Calculated properties

According to PET-OMAD-S (machine-learned potential), Ti2InC MAX phase (at 10 gigapascals) has a volume of 13.7 Å³/atom.

According to rSCAN, GaBP2 (P-4m2) (-1.5% (001) biaxial strain) has a volume of 15.5 Å³/atom.

According to DFT-PBEsol, gallium phosphide (GaP) (at 0.5 gigapascals) has a volume of 20.0 Å³/atom. Experimentally, GaP (F-43m) at ambient pressure has a volume of 20.24 Å³/atom (diffraction).

According to DFT-PBE, Cd2BeSeTe2 (I-4m2) has a volume of 29.1 Å³/atom.

According to PET-OMAD-S (machine-learned potential), InBP2 (R3m) has a volume of 17.7 Å³/atom.

At the PET-MAD-S 1.6 (machine-learned potential) level, rutile-type RhO2 (-1.5% (110) biaxial strain) shows a volume of 10.2 Å³/atom.

At the DFT-PBEsol level, Zr2N2S (P-3m1) shows a volume of 14.2 Å³/atom. When Zr2N2S (P-3m1) is measured, the volume is 14.43 Å³/atom (diffraction).

According to PET-OMat-S (machine-learned potential), gahnite (ZnAl2O4) (under uniaxial strain of +1.6% in the [001] direction) has a volume of 9.8 Å³/atom. In the lab, unstrained ZnAl2O4 (Fd-3m) shows a volume of 9.44 Å³/atom (diffraction).

At the DFT-r2SCAN level, lanthanum telluride (LaTe) (P63/mmc) shows a volume of 35.0 Å³/atom. In the lab, LaTe (Fm-3m) shows a volume of 33.32 Å³/atom (diffraction).

According to AM05, hcp Sc has a volume of 23.8 Å³/atom. In the lab, Sc (P63/mmc) shows a volume of 25.00 Å³/atom (diffraction).

According to DFT-PBEsol, Au5Pd intermetallic (R32) has a volume of 16.6 Å³/atom.

At the spline MEAM (force field) level, alpha-Ti (P63/mmc) shows a volume of 17.4 Å³/atom. As measured, it has a volume of 17.66 Å³/atom (diffraction).

According to SevenNet-0 (machine-learned potential), Ti2AlC MAX phase (P63/mmc) (at 10 gigapascals) has a volume of 13.1 Å³/atom.

At the PET-OMat-S (machine-learned potential) level, zinc selenide (ZnSe) (under uniaxial strain of -0.8% in the [001] direction) shows a volume of 23.6 Å³/atom. In the lab, unstrained ZnSe (F-43m) shows a volume of 22.55 Å³/atom (diffraction).

At the DFT (LDA) level, BaZn intermetallic (R-3m) shows a volume of 30.1 Å³/atom.

According to PET-OMAD-S (machine-learned potential), tantalum phosphide (TaP) (I41md) (at 8 gigapascals) has a volume of 14.9 Å³/atom.

According to DFT-r2SCAN, rock-salt ScAs (Fm-3m) has a volume of 20.5 Å³/atom. In experiments on it, the volume is 20.39 Å³/atom (diffraction).

According to PET-MAD-S 1.6 (machine-learned potential), GaAlN2 (P3m1) has a volume of 10.9 Å³/atom.

According to DFT-PBEsol, NbMoSiC (P-6m2) has a volume of 13.1 Å³/atom.

At the DFT-PBEsol level, cubic perovskite CsHgF3 (at 10 gigapascals) shows a volume of 16.9 Å³/atom. Experiment gives CsHgF3 (Pm-3m) at ambient pressure a volume of 19.09 Å³/atom (diffraction).

According to DFT-PBEsol, hexagonal diamond Si has a volume of 20.0 Å³/atom. Experimentally, Si (Fd-3m) has a volume of 20.02 Å³/atom (298 K, diffraction).

According to DFT-r2SCAN, Ru2CuAl intermetallic (Pmm2) has a volume of 13.3 Å³/atom.

According to PET-OMAD-S (machine-learned potential), AuCu3-type YIn3 (Pm-3m) (at 2 GPa) has a volume of 23.0 Å³/atom. Experimentally, YIn3 (Pm-3m) at ambient pressure has a volume of 24.33 Å³/atom (diffraction).

At the DFT-r2SCAN level, yttrium titanium germanide (YTiGe) (P4/nmm) shows a volume of 21.0 Å³/atom. Experiment gives it a volume of 20.85 Å³/atom (diffraction).